Computed values

## rhombohedral ZnHg₃STe₃ [R3m, rhombohedral], +1.8% shear strain between [11-20] and [0001]
r²SCANh results
theoretical band gap: 0.54 eV

## monoclinic Ga₃InSe₄Te₂ [Cm, monoclinic]
MS1 results
theoretical band gap: 0.96 eV

## triclinic SnZnCu₂S₂Se₂ [P1, triclinic], P1 order with 67% unlike pairs
r²SCAN0 results
theoretical band gap: 1.97 eV

## hexagonal YSiGe [P6̄m2, hexagonal], P-6m2 order with 33% unlike pairs
hybrid DFT (HSE06) results
theoretical band gap: 0.00 eV

## orthorhombic Nb₂MoC [Cmcm, orthorhombic], on the lattice of MoCr2C
DFT-PBEsol results
theoretical band gap: 0.00 eV

## NbCo [Pnma]
hybrid DFT (HSE06) results
theoretical band gap: 0.00 eV

## tetragonal In₅Ni₂Zr [I4/mmm, tetragonal]
hybrid DFT (HSE06) results
theoretical band gap: 0.00 eV

## monoclinic Ge₃Si [P2₁/m, monoclinic], -2% biaxial strain in the (001) plane
hybrid DFT (HSE06) results
theoretical band gap: 0.37 eV

## MgPtO3 [P6322]
hybrid DFT (HSE06) results
theoretical band gap: 3.57 eV

## CoAl5 [P-3m1], on the lattice of PtAl5
r²SCAN+SOC results
theoretical band gap: 0.00 eV

## tetragonal WYO₄ [I4₁/a, tetragonal], at 6 GPa
DFT (r2SCAN) results
theoretical band gap: 0.00 eV

## TiWN [P4/nmm]
AM05 results
theoretical band gap: 0.00 eV

## triclinic C₇H₃ClN₂O₂ [P1̄, triclinic], -1.6% uniaxial strain along [010]
HSE06+D3 results
theoretical band gap: 3.90 eV

## LaCuGa [P63/mmc]
MVS results
theoretical band gap: 0.00 eV

## monoclinic SnTa₂TiS₈ [P2/m, monoclinic]
HSE06+D3(BJ) results
theoretical band gap: 0.00 eV

## orthorhombic GaInS₃ [Cmc2₁, orthorhombic], +1% uniaxial strain along [001], other dimensions held
HSE06+D3(BJ) results
theoretical band gap: 2.74 eV
lab value: unstrained GaInS3 (P61): band gap 2.73 eV (imaging spectroscopic ellipsometry)

## chalcopyrite MgGeP₂
hybrid DFT (HSE06) results
theoretical band gap: 2.12 eV
lab value: MgGeP2 (sphalerite, F-43m): band gap 2.0 eV

## tetragonal MnK₂CsSe₄ [I4̄2m, tetragonal], spins parallel
DFT (r2SCAN) results
theoretical band gap: 0.97 eV

## tetragonal Co₅Ta₄Ti [P4/mmm, tetragonal]
DFT (r2SCAN) results
theoretical band gap: 0.00 eV

## monoclinic ZnAg₂SiSSe₃ [Cm, monoclinic], +1.2% biaxial strain in the (001) plane
evGW0@r²SCAN results
theoretical band gap: 1.87 eV

## triclinic C₁₂H₁₄Cl₂N₂O₈ [P1̄, triclinic], at 1.5 GPa
r²SCAN+rVV10 results
theoretical band gap: 3.66 eV

## orthorhombic Sn₄AuK₃ [Pmmn, orthorhombic], at 1 GPa
M06-SX results
theoretical band gap: 0.93 eV

## kesterite ZnCu₂GeS₄ [I4̄, tetragonal], -1% uniaxial strain along [110]
DFT (LDA) results
theoretical band gap: 0.72 eV
lab value: unstrained ZnCu2GeS4 (I-4): band gap 2.11 eV (10 K, optical transmission)

## monoclinic Ga₄SeS₃ [Cm, monoclinic]
HSE06+D3(BJ) results
theoretical band gap: 2.21 eV